DFT results

Within PET-MAD-S 1.6 (machine-learned potential), WPd7 in I4/mmm (at 6 GPa) is found to have a mean atomic volume of 14.5 Å3/atom.

Mn2Co5Pt in P4mm (+2% biaxial strain in the (110) plane) was studied in PBEsol, where its mean atomic volume equals 11.9 Å3/atom.

Within PET-OMat-S (machine-learned potential), NaLaCu2I6 in R-3, No. 148 is found to have a mean atomic volume of 39.7 Å3/atom.

CaCoRuSiGe in P4mm, No. 99 was studied in r²SCAN, where its mean atomic volume equals 16.4 Å3/atom.

Rh2ZnPdBi8 in Pmmm, No. 47 was studied in PBEsol, where its mean atomic volume equals 25.4 Å3/atom.

Within EAM (force field), MoNi3 in Pmmn, No. 59 ((010) plane strained biaxially by -1.2%) (remark: doubtful: it relaxed to a cell whose proportions differ from the given one's by over 8%) is found to have a mean atomic volume of 11.8 Å3/atom. As measured, unstrained MoNi3 (Pmmn) has a volume of 11.90 Å³/atom (diffraction).

Within PET-OMat-S (machine-learned potential), Ir2NiSi2 in P3m1 is found to have a mean atomic volume of 15.2 Å3/atom.

Within PET-MAD-S 1.6 (machine-learned potential), Ta3Sc2S6 in R32, No. 155 is found to have a mean atomic volume of 17.7 Å3/atom.